{"formula": "CrO8Ru2Ti", "sg": "P2/m", "xc": "PET-MAD-S 1.6 (machine-learned potential)", "shear modulus (Hill average) [GPa]": 121.2, "Young's modulus (Hill average) [GPa]": 312.0, "Poisson's ratio (Hill average)": 0.287, "longitudinal speed of sound in a polycrystal [km/s]": 8.297, "transverse speed of sound in a polycrystal [km/s]": 4.537, "elastic Debye temperature [K]": 696.7}
{"formula": "Cd3S5SeZn3", "sg": "P3m1", "case": "+2% uniaxial strain along [11-20]", "xc": "DFT (PBEsol)", "mean transverse strain [%]": -0.667}
{"formula": "thortveitite-type In2Ge2O7", "sg": "C2/m", "case": "+2.4% biaxial strain in the (010) plane", "experiment": "unstrained In2Ge2O7 (C2/m): band gap = 4.43 eV", "xc": "DFT (PBE)", "theoretical smallest direct gap [eV]": 1.612}
{"formula": "FeNi5", "sg": "P-3m1", "xc": "WC", "density of states within about 0.2 eV of the Fermi level [states/eV per atom]": 1.391, "spin polarisation near the Fermi level [%]": -73.13, "largest spin moment on one atom [μB]": 2.530}
{"formula": "zirconium monosilicide", "sg": "Cmmm", "xc": "DFT (PBE)", "density of states within about 0.2 eV of the Fermi level [states/eV per atom]": 0.475, "mean Fermi velocity [10⁵ m/s]": 4.307}
{"formula": "lonsdaleite (C)", "sg": "P63/mmc", "experiment": "C (diamond, Fd-3m): highest zone-centre phonon = 1332.3 cm⁻¹ (triply degenerate, only first-order mode, Raman)", "xc": "MACE-MPA-0 (machine-learned potential)", "remark": "without LO-TO splitting", "highest zone-center phonon [cm-1]": 1233}
{"formula": "Ge2HfSi2Ta", "sg": "C2", "case": "on the lattice of TiTaGe2Si2", "xc": "vdW-DF-cx", "density of states within about 0.2 eV of the Fermi level [states/eV per atom]": 0.246}
{"formula": "Si2N2O", "sg": "Cmc21", "case": "at 4 GPa", "experiment": "Si2N2O (Cmc21): a = 8.871, b = 5.491, c = 4.85 Å (diffraction, on the paper's own axes); Si2N2O (orthorhombic, Cmc21) at ambient pressure: density = 2.81 g/cm³ (theoretical (full) density)", "xc": "DFT (PBEsol)", "lattice constant a [Å]": 8.841, "lattice constant b [Å]": 5.437, "lattice constant c [Å]": 4.816, "density [g/cm³]": 2.875, "mean distance to the nearest neighbour [Å]": 1.664}
{"formula": "CHfNZr", "sg": "Cm", "case": "-1.6% uniaxial strain along [100]", "xc": "PET-OMAD-S (machine-learned potential)", "volume [Å³/atom]": 12}
{"formula": "NaCl-type lanthanum mononitride", "case": "-1.2% uniaxial strain along [001]", "xc": "DFT-LDA", "energy relative to the unstrained cell [meV/atom]": 1.480, "uniaxial stress, positive in tension [GPa]": -2.410}
{"formula": "CrN6Nb4Ta", "sg": "P3m1", "xc": "MACE-MPA-0 (machine-learned potential)", "elastic constant C44 [GPa]": 34.79, "Poisson's ratio (Hill average)": 0.361}
{"formula": "Pb5STe4", "sg": "I4/mmm", "case": "+1.5% biaxial strain in the (001) plane, other dimensions held", "xc": "DFT (PBE)", "energy relative to the unstrained cell [meV/atom]": 4.900, "mean in-plane stress, positive in tension [GPa]": 1.499}
{"formula": "MoSSe", "case": "nanosheet, +3.6% uniaxial strain along a shortest lattice vector", "xc": "PBE+rVV10L", "remark": "doubtful", "ionization potential [eV]": 5.3}
{"formula": "O6Pr2TiZn", "sg": "Fm-3m", "xc": "r2SCAN meta-GGA", "magnetic moment [μB/atom]": 0.4}
{"formula": "zirconium trisulphide", "sg": "P2_1/m", "case": "+2% biaxial strain in the (001) plane, other dimensions held", "xc": "GFN1-xTB (tight binding)", "remark": "doubtful: it relaxed to a cell whose proportions differ from the given one's by over 8%", "lowest optical phonon at the zone centre (negative if imaginary) [cm⁻¹]": 75.20}
{"formula": "Ca6GeO2Si", "sg": "Imm2", "case": "+2.4% uniaxial strain along [100]", "xc": "DFT (PBE)", "energy relative to the unstrained cell [meV/atom]": 4.037, "uniaxial stress, positive in tension [GPa]": 2.598}
{"formula": "AsGaInSb", "sg": "Pmm2", "case": "+2.4% biaxial strain in the (001) plane, other dimensions held", "xc": "PET-MAD-S 1.6 (machine-learned potential)", "lowest optical phonon at the zone centre (negative if imaginary) [cm⁻¹]": 60.18}
{"formula": "sodium hexafluoroindate", "sg": "Fm-3m", "case": "at 20 GPa", "xc": "DFT-LDA", "remark": "without LO-TO splitting", "highest zone-center phonon [cm-1]": 783}
{"formula": "Cs3F6Mo", "sg": "Fm-3m", "case": "at 15 GPa", "xc": "DFT (PBE)", "magnetic moment [μB/atom]": 0.3}
{"formula": "K2O6SbTa", "sg": "Fm-3m", "xc": "DFT (PBEsol)", "static dielectric constant": 19}
{"formula": "Cu2NiPdSn4", "sg": "P-3m1", "xc": "SevenNet-l3i5 (machine-learned potential)", "shear modulus (Hill average) [GPa]": 15.55, "Young's modulus (Hill average) [GPa]": 43.97, "elastic constant C11 [GPa]": 99.54, "elastic constant C12 [GPa]": 91.02, "elastic constant C13 [GPa]": 64.45, "elastic constant C33 [GPa]": 125.0}
{"formula": "S3SeW2", "case": "nanosheet", "xc": "DFT-LDA", "remark": "doubtful", "electron affinity [eV]": 3.7}
{"formula": "CuPt-ordered GaInSb2", "sg": "R3m", "xc": "DFT-LDA", "volume [Å³/atom]": 30}
{"formula": "BiSbSeTe2", "sg": "P2/m", "xc": "PBE+D3", "volume [Å³/atom]": 32}